## VNiB<sub>3</sub> in Cmcm
PBEsol results
bulk modulus: 292 GPa

## (001)-oriented TaNi<sub>5</sub>Te<sub>2</sub> surface in I4/mmm, without spin polarization
r2SCAN+D4 results
surface energy σ: 0.23 J m-2

## Zn<sub>23</sub>Be<sub>2</sub>S<sub>24</sub> in Cm
r2SCAN results
mass per unit volume: 4.07 g/cm^3
ΔE vs. competing phases: 38 meV atom⁻¹
cohesive energy E<sub>c</sub>: 3.24 eV per atom

## Tl2WO6 in C2/c
HSE06 results
formation enthalpy: -1.22 eV per atom

## CuGa<sub>3</sub>P<sub>2</sub>Se<sub>2</sub> in P-4m2
derived from a search for surface states (r2SCAN) results
semilocal E<sub>g</sub>(surface)/E<sub>g</sub>(bulk): 100 %

## HP-bismuth oxide in P31c
r2SCAN results
mean atomic volume: 16.1 Å³/atom
experimental value: Bi2O3 (P-421c): volume 16.91 Å³/atom (diffraction)

## CsLa<sub>2</sub>CuSe<sub>4</sub> in Cmcm
r2SCAN+rVV10 results
mean atomic volume: 29.9 Å³/atom
experimental value: volume 29.83 Å³/atom (diffraction)

## HgBe4Te5 in C222
r2SCAN+rVV10 results
magnetic moment: 0.00 Bohr magnetons per atom

## NaAg<sub>3</sub>Ge<sub>2</sub>O<sub>6</sub> in P6<sub>3</sub>22
HSE06 results
computed E<sub>g</sub>^dir: 1.93 eV
computed band gap including spin-orbit coupling: 1.80 eV

## La3Ga2CrO9 in P212121, ion: O, by: vacancy, directions: 3
r2SCAN (on a learned potential's structures, which DFT didn't relax again where its forces were small, with any size correction from that potential's own relaxations) results
oxygen vacancy migration energy for three-dimensional diffusion: 0.53 eV

## Sc<sub>2</sub>HfPd<sub>2</sub>Sn in I4<sub>1</sub>/amd
r2SCAN results
formation enthalpy: -0.70 eV per atom

## Ti<sub>2</sub>BiO in Cmmm
r2SCAN results
mass per unit volume: 6.69 g/cm^3
ΔE vs. competing phases: 98 meV atom⁻¹
cohesive energy E<sub>c</sub>: 5.05 eV per atom
total DOS at the Fermi energy: 0.34 per eV per atom

## Be3SeS2 in Cc
HSE06 results
computed E<sub>g</sub>^dir: 4.01 eV
computed band gap including spin-orbit coupling: 3.69 eV
mass per unit volume: 3.11 g/cm^3
ΔE vs. competing phases: 10 meV atom⁻¹

## TaC in P63/mmc
PBEsol results
magnetic moment: 0.00 Bohr magnetons per atom

## Rb2Mg17Te18 in Cmm2
r2SCAN+rVV10 results
Wulff shape elongation: 1.24
flatness of the Wulff construction: 1.99
fractional area of the dominant set of symmetry-equivalent faces on the Wulff polyhedron: 51 %
Wulff-averaged surface energy: 0.35 J m-2

## ordered W<sub>0.5</sub>Mo<sub>0.5</sub>SeS in P-6m2
r2SCAN+rVV10 results
rigidity modulus: 39 GPa
modulus of elasticity in tension: 95 GPa